Computed values

DFT (r2SCAN) predicts that Pb4S5Sn (space group Immm) has a calculated VBM–CBM gap of 0.36 eV. As measured, Pb0.8Sn0.2S (alloy, Pnma) has a band gap of 1.22 eV (295 K, diffuse reflectance). DFT (PBE) predicts that a film, in (001) orientation, of CoPd (t_film ≈ 9 Å, surface ∥ parent {311}_cubic) has a calculated VBM–CBM gap of 0.00 eV. DFT (PBE) predicts that the (11-20) facet of ordered Ga0.4Al0.6As (space group R3m) (film thickness 8.1 Å) has a calculated VBM–CBM gap of 1.10 eV. HSE06@PBE gives the (11-20) surface of Cd2PI (space group P3m1) (4.3 Å film) a calculated VBM–CBM gap of 3.04 eV. HSE06@PBE predicts that the (0 0 1) facet of ordered Ge0.5Si0.5O2 (space group P2/c) (film thickness 7.0 Å) has a calculated VBM–CBM gap of 4.80 eV. r²SCAN+rVV10 gives a sheet of γ-InSe (space group R3m) (1 layer) a calculated VBM–CBM gap of 2.06 eV. When InSe (rhombohedral gamma, R3m) is measured, the band gap is 1.34 eV (few layers, 12 nm, photoluminescence). hybrid DFT (HSE06) predicts that ordered Mg0.5Zn0.5O (space group P-4m2) has a calculated VBM–CBM gap of 3.68 eV. Experimentally, Mg0.5Zn0.5O (alloy) has a band gap of 4.5 eV (film). vdW-DF-cx gives the (11-20) facet of GeSiSn (space group P3m1) (8.3-Å-thick slab passivated with hydrogen) a calculated VBM–CBM gap of 1.12 eV. hybrid DFT (HSE06) gives HfN2SZr (space group Cm) a calculated VBM–CBM gap of 1.83 eV. DFT (LDA) gives CuGaSSe (space group Cc) a calculated VBM–CBM gap of 0.29 eV. As measured, CuGaSSe (I-42d) has an optical gap of 1.92 eV (temperature not clearly stated, probably 77 K, absorption). DFT (PBE) gives the (1 1 0) facet of B3 aluminum arsenide (film thickness 8.1 Å) a calculated VBM–CBM gap of 1.16 eV. When bulk AlAs (F-43m) is measured, the band gap is 2.17 eV (300 K, indirect). revPBE+D3(BJ)+SOC predicts that PbSiCS (space group R3m) has a calculated VBM–CBM gap of 0.45 eV.